First-principles data

PET-OMAD-S (machine-learned potential) run on Zr3TaC4 [Pm-3m] finished: volume = 12 Å³/atom
DFT (r2SCAN) run on TiTaN2 [P-3m1] finished: volume = 10 Å³/atom
DFT (r2SCAN) run on stishovite (silica) [P42/mnm], under an applied pressure of 2 GPa finished: volume = 8 Å³/atom; vs measured: SiO2 (P42/mnm) at ambient pressure: volume 7.79 Å³/atom (diffraction)
DFT (PBEsol) run on nickel monoaluminide [R-3m] finished: volume = 12 Å³/atom; vs measured: NiAl (Pm-3m): volume 11.96 Å³/atom (diffraction)
rSCAN run on cubic magnesium silicide, uniaxial [111] strain of -1.2% finished: volume = 21 Å³/atom; vs measured: unstrained Mg2Si (Fm-3m): volume 21.22 Å³/atom (diffraction)
PET-OMat-S (machine-learned potential) run on Ca2BeN2 [I4/mmm] finished: volume = 15 Å³/atom
DFT (PBE) run on B2 MgTl [Pm-3m] finished: volume = 25 Å³/atom; vs measured: volume 23.88 Å³/atom (diffraction)
DFT-LDA run on K7LiS4 [P-43m] finished: volume = 29 Å³/atom
DFT (r2SCAN) run on rock-salt niobium carbide finished: volume = 11 Å³/atom; vs measured: volume 11.16 Å³/atom (diffraction)
PET-MAD-S 1.6 (machine-learned potential) run on HfTaNb2N4 [P-6m2] finished: volume = 11 Å³/atom
PET-OMAD-S (machine-learned potential) run on Ba2SrAl3Si3H3 [R3] finished: volume = 20 Å³/atom
SevenNet-l3i5 (machine-learned potential) run on TaWTi2 [F-43m] finished: volume = 17 Å³/atom
DFT (r2SCAN) run on zirconium diphosphide [P6/mmm] finished: volume = 16 Å³/atom; vs measured: ZrP2 (Pnma): volume 16.69 Å³/atom (diffraction)
DFT-LDA run on Sn2GeSi [P-4m2], (001) plane strained biaxially by +3.6% finished: volume = 28 Å³/atom
DFT (PBE) run on galena (lead sulfide), under an applied pressure of 1.5 GPa finished: volume = 26 Å³/atom; vs measured: PbS (Fm-3m) at ambient pressure: volume 25.91 Å³/atom (150 K, diffraction)
DFT-LDA run on AlB2N3 [I-4m2], (100) plane strained biaxially by -1% finished: volume = 7 Å³/atom